Computed values

β-tellurium(VI) oxide, +3% [0001] uniaxial strain by DFT-PBEsol => cell volume per atom 12 Å3/atom; vs measured: unstrained TeO3 (R-3c): volume 11.27 Å³/atom (diffraction)